Computed values

Formula & Space group & System & Theory & Remark & Work function [eV] & lab value \\
\hline
barium monosilicide & Cmcm & (001)-oriented surface, 16.4 Å thick & LDA & - & 2.18 & - \\
carbon & R-3m & nanosheet, 2L & optB88-vdW & doubtful & 4.45 & C (graphene, P63/mmc): work function 4.34 eV (monolayer, film) \\
iridium oxide & P42/mnm & (001)-oriented surface, 8.0 Å thick & LDA & - & 4.83 & - \\
Ni3Fe2 & C2/m & (100)-oriented surface, 10.7 Å thick & LDA & - & 4.29 & - \\
copper & Fm-3m & (111)-oriented surface, 10.3 Å thick & PBE & - & 4.79 & work function 4.86 eV (single crystal, (111) face, photoelectric) \\
TiHf2CN2 & Imm2 & (010)-oriented surface, 4.5 Å thick & r2SCAN & - & 2.41 & - \\
Al2NP & R-3m & (10-10)-oriented surface, 4.6 Å thick & PBE & - & 4.86 & - \\
sodium bismuthide & - & (110)-cut slab, t ≈ 13 Å, outermost Na atoms replaced with Ag & PBEsol & - & 3.67 & - \\
AlCu & - & (110) film, about 8 Å thick & PBEsol & - & 4.59 & - \\
CrB-type nickel monoboride & - & (001)-oriented surface, 10.4 Å thick & r2SCAN & - & 5.26 & - \\
CrOCl & - & Se substituting for Cl in a sheet, 25% Se & PBE & doubtful & 5.33 & - \\
Fe3Al2Si3 & P-1 & (100) surface, 8.4 Å film & PBEsol & - & 4.49 & - \\
OsHf & Pm-3m & (110)-oriented surface, 4.6 Å thick & PBE & - & 4.30 & - \\
magnesium germanide & - & (111)-cut slab, t ≈ 11 Å, outermost Mg atoms replaced with Ca & PBEsol & doubtful & 2.02 & - \\
E-phase NiTiSi & - & (100)-oriented surface, 12.2 Å thick & PBEsol & - & 4.75 & - \\
Zr3CN2 & P-3m1 & (10-10)-oriented surface, 8.5 Å thick & PBEsol & - & 3.63 & - \\